rhombohedral SnZnO3 (R-3c, rhombohedral); DFT-PBEsol; atomic volume: 11 A^3/atom
rhombohedral BiAgTe2 (R-3m, rhombohedral), started as P-3m1; DFT-r2SCAN; atomic volume: 30 A^3/atom [experiment: BiAgTe2 (P-3m1): volume = 29.89 Å³/atom (diffraction)]
Cs2Co2Si2O7 (Pnn2); PBE+U; atomic volume: 19 A^3/atom
tetragonal Ti3Sr2BaO9 (P4/mmm, tetragonal), +2% biaxial strain in the (100) plane; rigid-ion Morse (force field); atomic volume: 13 A^3/atom
triclinic BiNa2LaS4 (P-1, triclinic), -3% uniaxial strain along [001]; DFT-PBEsol; atomic volume: 24 A^3/atom
hexagonal LaSF (P6_3/mmc, hexagonal); DFT-PBEsol; atomic volume: 19 A^3/atom [experiment: LaSF (P4/nmm): volume = 19.09 Å³/atom (diffraction)]
orthorhombic Cr2B, +1.2% biaxial strain in the (001) plane; DFT-r2SCAN; atomic volume: 9 A^3/atom [experiment: unstrained Cr2B (I4/mcm): volume = 9.67 Å³/atom (diffraction)]
monoclinic C2H6N4Se2 (P2_1/c, monoclinic); HSE06+D3; atomic volume: 11 A^3/atom
monoclinic Ru7Si2O12 (C2/c, monoclinic); HISS; atomic volume: 10 A^3/atom
hexagonal Al3Zn2AuY3 (P-62m, hexagonal); MS-B86bl; atomic volume: 20 A^3/atom
orthorhombic VNb3O8 (Pmmm, orthorhombic), -1.6% uniaxial strain along [100]; SevenNet-l3i5 (machine-learned potential); atomic volume: 12 A^3/atom
tetragonal Zn2Rh4TiGe (P4/mmm, tetragonal), -2% biaxial strain in the (001) plane; DFT-HSE06; atomic volume: 13 A^3/atom
cubic Hg3BeS4 (P-43m, cubic); DFT-PBEsol; atomic volume: 22 A^3/atom
tetragonal Cu2Ni5Ti (I4/mmm, tetragonal), -0.8% biaxial strain in the (001) plane; EAM (force field); atomic volume: 12 A^3/atom
orthorhombic In7P3As3Sb (Imm2, orthorhombic); MACE-MPA-0 (machine-learned potential); atomic volume: 29 A^3/atom
CoCuAl (Imma); EAM (force field); atomic volume: 14 A^3/atom